compound; space group; system; method; remark; result; experiment
FeCoPt2; Fm-3m, #225; -; PW91; not the ground state; "density of states within about 0.2 eV of the Fermi energy 1.363 states/eV per atom; mean magnitude of the group velocity on the Fermi surface 2.595 10⁵ m/s; degree of spin polarisation around E_F -79.97 %; maximum local spin moment 2.933 μB"; -
NbMoN2Br2; P-6m2; -; PBEsol; -; density of states within about 0.2 eV of the Fermi energy 0.891 states/eV per atom; -
NiNbSi2; Pmmm; -; SCAN; -; "density of states within about 0.2 eV of the Fermi energy 0.462 states/eV per atom; mean magnitude of the group velocity on the Fermi surface 4.563 10⁵ m/s"; -
BiSe3; R3m, #160; -; PBE+D4; -; "density of states within about 0.2 eV of the Fermi energy 0.715 states/eV per atom; mean magnitude of the group velocity on the Fermi surface 6.103 10⁵ m/s"; -
YHfCoNi; Pmc2_1, #26; +2.4% strain applied along the [100] axis; PBE; -; "density of states within about 0.2 eV of the Fermi energy 0.743 states/eV per atom; strain energy per atom 1.382 meV per atom; longitudinal stress in uniaxial tension (+) or compression (−) 1.214 GPa"; -
Zr2TiSe6; P-3m1; -; r2SCAN; -; density of states within about 0.2 eV of the Fermi energy 0.371 states/eV per atom; -
HfRuB; P-62m, #189; in the unit cell of HfFeB; optB88-vdW; -; density of states within about 0.2 eV of the Fermi energy 0.304 states/eV per atom; -
MoSb2; Pnnm, #58; in the unit cell of CrSb2; PBE; -; density of states within about 0.2 eV of the Fermi energy 0.775 states/eV per atom; -
TiWVN3; Imm2, #44; -; LAK; -; density of states within about 0.2 eV of the Fermi energy 0.574 states/eV per atom; -
ZrGeN2; P4/mmm, #123; -; r2SCAN; -; "density of states within about 0.2 eV of the Fermi energy 0.367 states/eV per atom; mean magnitude of the group velocity on the Fermi surface 7.005 10⁵ m/s"; -
TaSn2S4Se2; P3m1, #156; -; PBEsol; -; density of states within about 0.2 eV of the Fermi energy 0.259 states/eV per atom; -
CdHgTe2; P-6m2; at 1 GPa; LDA; doubtful; density of states within about 0.2 eV of the Fermi energy 0.271 states/eV per atom; -
NbMoCo6; P-6m2, #187; -; PBE; -; "density of states within about 0.2 eV of the Fermi energy 0.825 states/eV per atom; degree of spin polarisation around E_F 5.88 %; maximum local spin moment 0.424 μB"; -
MoCu5; Cm, #8; in the unit cell of MoRu5; PBE; -; density of states within about 0.2 eV of the Fermi energy 0.722 states/eV per atom; -
antiperovskite Co3SnC; -; (001)-plane biaxial strain: +1.2%; PBE; -; "density of states within about 0.2 eV of the Fermi energy 0.762 states/eV per atom; degree of spin polarisation around E_F -26.05 %; maximum local spin moment 0.670 μB; strain energy per atom 3.735 meV per atom; avg. in-plane stress (+ = tension) 4.378 GPa"; -
ordered Sn0.375Ge0.625; Pm, #6; -; RPBE; -; density of states within about 0.2 eV of the Fermi energy 0.137 states/eV per atom; -
BaMnSb2; I4/mmm, #139; +2.4% (001) biaxial strain, out-of-plane dimension fixed; PBE; not the ground state; "density of states within about 0.2 eV of the Fermi energy 0.729 states/eV per atom; degree of spin polarisation around E_F -22.50 %; maximum local spin moment 3.969 μB; strain energy per atom 9.340 meV per atom; avg. in-plane stress (+ = tension) 1.887 GPa"; BaMnSb2 (I4/mmm): ordered moment 3.95 μB (for Mn, at 4 K, by neutron diffraction, on a single crystal)
Ag2Sb; P4/nmm, #129; -; r2SCAN+rVV10; -; density of states within about 0.2 eV of the Fermi energy 0.340 states/eV per atom; -
ZrTi5; P-6m2, #187; pressurized to 5 GPa; PBEsol; -; density of states within about 0.2 eV of the Fermi energy 0.975 states/eV per atom; -
HfZr4CN4; R3m; +1.5% biaxial strain in the (0001) plane; PBE; -; "density of states within about 0.2 eV of the Fermi energy 0.312 states/eV per atom; strain energy per atom 7.612 meV per atom; avg. in-plane stress (+ = tension) 6.732 GPa"; -
Zr3CN2; P-3m1; +2% biaxial strain in the (0001) plane; PBEsol; -; "density of states within about 0.2 eV of the Fermi energy 0.304 states/eV per atom; strain energy per atom 14.78 meV per atom; avg. in-plane stress (+ = tension) 9.717 GPa"; -
ZrMoN2; R-3m; +4.5% uniaxial strain along [1-100], other dimensions held; PBE; -; "density of states within about 0.2 eV of the Fermi energy 0.625 states/eV per atom; mean magnitude of the group velocity on the Fermi surface 3.868 10⁵ m/s; strain energy per atom 26.22 meV per atom; longitudinal stress in uniaxial tension (+) or compression (−) 15.53 GPa"; -
Al2Cu; P-3m1, #164; -; r2SCAN; -; density of states within about 0.2 eV of the Fermi energy 0.230 states/eV per atom; -
C15 TaV2; Fd-3m, #227; +1% strain applied along the [001] axis; r2SCAN; -; "density of states within about 0.2 eV of the Fermi energy 1.556 states/eV per atom; strain energy per atom 0.509 meV per atom; longitudinal stress in uniaxial tension (+) or compression (−) 1.251 GPa"; -
NiPd3Ge4; Pm; +1.2% biaxial strain in the (001) plane; PBEsol; -; "density of states within about 0.2 eV of the Fermi energy 0.277 states/eV per atom; strain energy per atom 2.521 meV per atom; avg. in-plane stress (+ = tension) 2.236 GPa"; -
Nb2CAs MAX phase; -; (0001)-plane biaxial strain: +1.5%; PBEsol; -; "density of states within about 0.2 eV of the Fermi energy 0.332 states/eV per atom; strain energy per atom 5.869 meV per atom; avg. in-plane stress (+ = tension) 4.835 GPa"; -
NbN (niobium nitride); Fm-3m, #225; -; PBEsol; -; "density of states within about 0.2 eV of the Fermi energy 0.441 states/eV per atom; mean magnitude of the group velocity on the Fermi surface 8.731 10⁵ m/s; Hill-averaged shear modulus G_H 146.0 GPa; VRH-averaged elastic modulus E 382.7 GPa; elastic constant C11 739.5 GPa; elastic constant C12 135.3 GPa"; shear modulus 165 GPa (Voigt average of elastic constants measured by neutron scattering), Young's modulus 400 GPa (sound velocity), C11 608 GPa (295 K, neutron scattering), C12 134 GPa (295 K, neutron scattering)
Hf2ZrNiSi4; Pm, #6; -; LDA; -; density of states within about 0.2 eV of the Fermi energy 0.527 states/eV per atom; -
HfCrCSi; R3m, #160; pressurized to 6 GPa; PBE; -; "density of states within about 0.2 eV of the Fermi energy 0.529 states/eV per atom; mean magnitude of the group velocity on the Fermi surface 2.367 10⁵ m/s"; -
ZrSnSe4; P-3m1, #164; in the unit cell of VSnSe4; PBE+D3(BJ); -; density of states within about 0.2 eV of the Fermi energy 0.156 states/eV per atom; -
Ti4C3N; Pm-3m; +3% uniaxial strain along [001], other dimensions held; PBEsol; -; "density of states within about 0.2 eV of the Fermi energy 0.227 states/eV per atom; strain energy per atom 14.07 meV per atom; longitudinal stress in uniaxial tension (+) or compression (−) 14.59 GPa"; -
CaS3; Pmm2; at 0.5 GPa; optB86b-vdW; doubtful; density of states within about 0.2 eV of the Fermi energy 0.163 states/eV per atom; -